First-principles data

| crystal | space group | case | theory | volume [Å³/atom] | observed |
|---|---|---|---|---|---|
| pyrochlore cadmium pyrotantalate | - | - | DFT (r2SCAN) | 13 | volume = 12.71 Å³/atom (diffraction) |
| Li16Tl15Zn16AuS32 | P1 | - | DFT (r2SCAN) | 21 | - |
| Bi2 O6 Sr1 | P$\bar{3}$1m | - | DFT (r2SCAN) | 16 | volume = 15.77 Å³/atom (diffraction) |
| Hg2 Sr3 Tl1 | Cmmm | - | r2SCAN+rVV10 | 31 | - |
| silicon arsenide | P6$_{3}$/mmc | - | r2SCAN+rVV10 | 23 | - |
| Bi1 Cr2 Gd1 O8 | Imm2 | - | r2SCAN+U | 14 | - |
| Hg8Cd7PtTe8Se8 | P1 | no spin | r2SCAN+rVV10 | 31 | - |
| sodium indate | R$\bar{3}$m | - | r2SCAN+rVV10 | 12 | - |
| K3 O8 V3 | P$\bar{3}$m1 | - | r2SCAN+U | 15 | - |
| Ca3Pt2Zn2P4 | P-3m1 | - | DFT (r2SCAN) | 20 | - |
| Bi1 Ir2 O6 | P$\bar{3}$1m | - | DFT (r2SCAN) | 13 | - |
| Zr3SnO8 | Cmm2 | no spin | DFT (r2SCAN) | 11 | - |
| C2 N1 Zr3 | P$\bar{3}$m1 | - | DFT (r2SCAN) | 13 | - |
| RbPaO3 | Pm-3m | - | r2SCAN+rVV10 | 17 | - |
| BaSrNb4N8 | P-31m | - | DFT (r2SCAN) | 17 | - |
| YP3O9 | Cc | - | DFT (r2SCAN) | 15 | YP3O9 (P21/m): volume = 14.33 Å³/atom (diffraction) |
| Al3 Co7 | C2/m | - | DFT (r2SCAN) | 11 | - |
| Al1 Mo1 O7 V1 | Pnma | - | DFT (r2SCAN) | 14 | volume = 13.99 Å³/atom (293 K, diffraction) |
| O4 Si1 V2 | Fd$\bar{3}$m | - | DFT (r2SCAN) | 10 | - |
| In1 S2 Ti1 | R$\bar{3}$m | - | DFT (r2SCAN) | 21 | - |
| Hf6 N1 Sc1 | C2/c | - | r2SCAN+rVV10 | 20 | - |
| B53 Mg1 Y27 | P$\bar{6}$m2 | - | DFT (r2SCAN) | 12 | - |
| Be1 Ca3 Co16 O32 | P1 | - | r2SCAN+U | 11 | - |
| As4 Te1 Th5 | C2/m | - | DFT (r2SCAN) | 28 | - |